AuCu3-type YIn₃ (space group Pm3̄m), ε_biax = -4.5% in the (001) plane, all other strains zero by DFT (PBEsol) -> phonon-limited resistivity at 300 K 9.4 μΩ cm; vs lab value: unstrained YIn3 (Pm-3m): resistivity = 8 μΩ cm (single crystal, 295 K, four-wire resistance)
tetragonal B₃N₂P (space group I4̄m2) by PBEsol on HSE06 bands+SOC (remark: doubtful) -> hole mobility at 300 K (along c) 37.89 cm²/(V s)
tetragonal Hf₄Si₃GeS₄ (space group I4̄2m) by DFT-LDA -> calculated band gap 0.00 eV
cubic Li (space group Im3̄m), input structure in space group I4̄3d by DFT (PBEsol) -> density 0.572 g/cm³, mean distance to the nearest neighbour 2.969 Å, lattice constant a 3.428 Å, shortest distance from Li to another atom 2.969 Å; vs lab value: density = 0.534 g/cm³ (bc cubic, 293 K), a = 3.51 Å